Simulation summary

With DFT-PBE, we obtain for TiWCo4 [P-6m2, no. 187] a theoretical band-gap energy of 0.00 eV.

With DFT-PBE, we obtain for GeSc2Se2Te2 [Imm2] a theoretical band-gap energy of 0.39 eV.

With DFT-PBEsol, we obtain for the (001) beta-SnF2 surface [P212121, no. 19] (d_slab = 8.2 Å) a theoretical band-gap energy of 3.63 eV.

With HSEsol, we obtain for a two-dimensional crystal of 4H-SnS2 (4L) a theoretical band-gap energy of 1.98 eV. Experiment gives bulk SnS2 (4-layer polytype, P63mc) a band gap of 2.22 eV (optical absorption).

Calculations on Y2GeSiO7 [Cm, no. 8] with GW (G0W0@PBE) yield a theoretical band-gap energy of 6.52 eV.

Calculations on YScIn2Al2N6 [C2, no. 5] with hybrid DFT (HSE06) yield a theoretical band-gap energy of 2.67 eV.

With HSEsol, we obtain for Ge-I a theoretical band-gap energy of 0.26 eV.

With DFT-PBE, we obtain for the (100) FeSeS surface [Pmn21, no. 31] (d_slab = 6.9 Å) (remark: doubtful) a theoretical band-gap energy of 0.00 eV.

With r²SCAN+rVV10, we obtain for a sheet of r-BN [R3m] (1 layer) a theoretical band-gap energy of 5.19 eV. As measured, BN (R3m) has an optical gap of 6.15 eV (film, 1 layer, 4 K, deep-UV reflectance contrast).

Calculations on LaLuTa2O8 [P2, no. 3] with LAK yield a theoretical band-gap energy of 4.65 eV.

With HSE06@PBE, we obtain for LiAgI2O6 [P3, no. 143] a theoretical band-gap energy of 3.59 eV.

With DFT-PBE, we obtain for the (0001) rhombohedral In2O3 surface (d_slab = 7.2 Å) a theoretical band-gap energy of 1.67 eV. When bulk In2O3 (corundum (α), R-3c) is measured, the optical gap is 3.7 eV.